Computed values

Task: estimate the r2SCAN meta-GGA result for Sc₂Rh₄GeSi (space group Amm2).
Answer: V_zz at the Ge nucleus 9.41 ×10²¹ V/m², Ge quadrupolar asymmetry parameter η_Q 0.27, magnitude of C_Q(Ge) 44.6 MHz, highest nuclear quadrupole resonance frequency of germanium 7.39 MHz, V_zz at the Si nucleus 2.85 ×10²¹ V/m² and Si quadrupolar asymmetry parameter η_Q 0.49

Task: estimate the HSE06 hybrid DFT result for KNi₄(PO₄)₃ (space group Pnnm).
Answer: theoretical band gap 4.51 eV

Q: What does r2SCAN meta-GGA give for Ca₂Ni₄InSn₃ (space group P-4m2)?
A: The ⟨q_Bader⟩(Ca) is 1.42 e, the ⟨q_Bader⟩(Ni) is -0.60 e, the ⟨q_Bader⟩(In) is 0.08 e and the ⟨q_Bader⟩(Sn) is -0.18 e.

Experimentally, LiCoPO4 (Pnma) has an optical gap of 4.6 eV (powder, main absorption edge in diffuse reflectance).
Q: What does HSE06 hybrid DFT give for LiCoPO4 (space group Pnma)?
A: The theoretical E_g^dir is 4.56 eV.

Task: estimate the r2SCAN meta-GGA result for NbV₄N₂ (space group C2/m).
Answer: NN V–N separation 1.97 Å and NN Nb–V separation 2.77 Å

Task: estimate the r2SCAN meta-GGA result for La₃MgIn₂ (space group P4/mmm).
Answer: cell volume per atom 31.3 Å³ per atom

Task: estimate the r²SCAN+U shifted to the HSE06 gap result for Ra₂La₂Mn₄O₁₁ (space group Cmmm).
Answer: n_∞ 2.32, ε_inf 5.40, refractive index at 589 nm 2.55, double refraction at long wavelengths 0.102, double refraction for 589 nm light 0.180 and photon energy at which the direct absorption coefficient reaches 1 μm⁻¹ 2.47 eV

Q: What does r²SCAN shifted to the HSE06 gap give for Rb₃K₂NpO₆ (space group C2/m)?
A: The photon energy at which the direct absorption coefficient reaches 1 μm⁻¹ is 4.33 eV, the theoretical blueshift of the absorption onset from the bandgap is 1.00 eV, the photon energy at which the direct absorption coefficient reaches 10 μm⁻¹ is 4.45 eV, the optical absorption coefficient for vertical transitions at a wavelength of 589 nm is 0.00 per μm and the ideal solar conversion efficiency of a 0.5 micron thick PV cell without phonon-assisted absorption is 0.3 %.

Task: estimate the r²SCAN+U+rVV10 result for Ni(HSeO₃)₂·4H₂O (space group C2/c).
Answer: enthalpy of formation -1.05 eV/atom

Task: estimate the r2SCAN meta-GGA result for ZrTaSi (space group Pnma).
Answer: V_zz at the Zr nucleus 1.61 ×10²¹ V/m², Zr quadrupolar asymmetry parameter η_Q 0.10, magnitude of C_Q(Zr) 6.85 MHz, highest nuclear quadrupole resonance frequency of zirconium 2.05 MHz, V_zz at the Ta nucleus -9.09 ×10²¹ V/m² and Ta quadrupolar asymmetry parameter η_Q 0.54

Q: What does r²SCAN+U give for Ni5(SeO3)4Br2 (space group P-1)?
A: The hole effective mass at 8° from the b axis is 2.8 m_e, the hole effective mass at 18° from the c* axis is 6.6 m_e and the hole effective mass at 9° from the normal to the bc plane is 13 m_e.

Q: What does r2SCAN meta-GGA give for PtAgAu₄ (space group Cmmm)?
A: The cell volume per atom is 17.1 Å³ per atom.